Q: What does PBEsol give for NaMg$_{2}$AlSe$_{4}$ (I-42m, no. 121)?
A: The lattice parameter a is 6.295 Å, the c-axis lattice parameter is 10.55 Å, the density ρ is 3.292 g/cm3 and the average nearest-neighbor distance ⟨d$_{NN}$⟩ is 2.491 Å.

Q: What does PBEsol give for LaAuCuGa$_{2}$ (P4/nmm, no. 129)?
A: The density of states within about 0.2 eV of the Fermi energy is 0.588 states/eV per atom.

Task: estimate the PBEsol result for UNi$_{2}$Ge$_{2}$ (I4/mmm, no. 139) (remark: not the ground state; doubtful).
Answer: density of states within about 0.2 eV of the Fermi energy 1.797 states/eV per atom and largest local magnetic moment (spin contribution) 1.668 Bohr magnetons

Q: What does MN15 give for InAl$_{2}$B$_{2}$As$_{5}$ (C2, no. 5) (ordering with Cm symmetry, 53% of pairs unlike)?
A: The calculated E$_{gap}$ is 2.2 eV.

Q: What does LDA (VWN) give for Y$_{2}$NiPdSn (Imm2, no. 44)?
A: The density of states within about 0.2 eV of the Fermi energy is 0.637 states/eV per atom.

Q: What does PBEsol give for Pb$_{2}$ErSbO$_{6}$ (Fm-3m, no. 225)?
A: The ΔH$_{f}$ is -1.8 eV per atom.

Q: What does r2SCAN+D3(BJ) give for C$_{2}$H$_{16}$Ga$_{9}$N (P2$_{1}$, no. 4)?
A: The ΔH$_{f}$ is 0.1 eV per atom.

Task: estimate the rev-vdW-DF2 result for copper(II) metasilicate (CuSiO$_{3}$) (Pmma, no. 51) (under biaxial strain of -1.6% in the (001) plane) (remark: not the ground state).
Answer: V/N 11 Å³/atom
In experiments on unstrained CuSiO3 (R-3), the volume is 15.50 Å³/atom (diffraction).